First-principles data

Mg<sub>3</sub>RbKGeP<sub>4</sub> in P2
functional: r²SCAN
electron effective mass m*: 0.44 m_0

PtRhIrTi in Pmmm, uniaxial strain ε = +3% along [100]
functional: HSE
computed band gap: 0.00 eV

SnSr<sub>3</sub>BaGe<sub>3</sub> in Pmm2
functional: LDA
density of states N(E) averaged over approximately E<sub>F</sub> ± 0.2 eV: 0.375 states/eV per atom

Zn<sub>3</sub>Zr<sub>2</sub>Si in Pmm2
functional: GGA-PBEsol
formation enthalpy: -0.47 eV per atom

2H-InAs, (0001) biaxial strain, ε = -1.5%
functional: GGA-PBEsol
remark: without LO-TO splitting
highest phonon wavenumber at q = 0 (without LO–TO splitting): 218 cm⁻¹
expt.: InAs (P63mc): highest zone-centre phonon 217.2 cm⁻¹ (nanostructure, 78 K, Raman scattering)

HfAsBi in P4/nmm
functional: LDA
density of states N(E) averaged over approximately E<sub>F</sub> ± 0.2 eV: 0.286 states/eV per atom

BiIrSr<sub>2</sub>O<sub>6</sub> in P-1, with the lattice vectors of Ba<sub>2</sub>IrBiO<sub>6</sub>
functional: HSEsol
remark: doubtful
computed band gap: 0.82 eV

Au<sub>5</sub>Cr in P4/mmm
functional: r2SCAN+rVV10
remark: not the ground state
density of states N(E) averaged over approximately E<sub>F</sub> ± 0.2 eV: 0.446 states/eV per atom
DOS spin polarization near E<sub>F</sub>: 24.05 %
maximum local spin moment: 3.779 μB

HfGeO<sub>4</sub> in I4<sub>1</sub>/amd
functional: r²SCAN
volume per atom: 11.6 Å3/atom
expt.: HfGeO4 (I41/a): volume 10.34 Å³/atom (diffraction)

CoAg3C6As6 in P-31m
functional: r²SCAN
electron effective mass m*: 2.69 m_0

InKO<sub>2</sub> in P6<sub>3</sub>/mmc
functional: HSE
volume per atom: 14.5 Å3/atom

Sn<sub>2</sub>Ga<sub>4</sub>TeS in I-4
functional: r²SCAN
remark: doubtful: the gap is so narrow that the bands may be inverted
m<sub>h</sub>* (harmonic average over directions): 0.064 m_0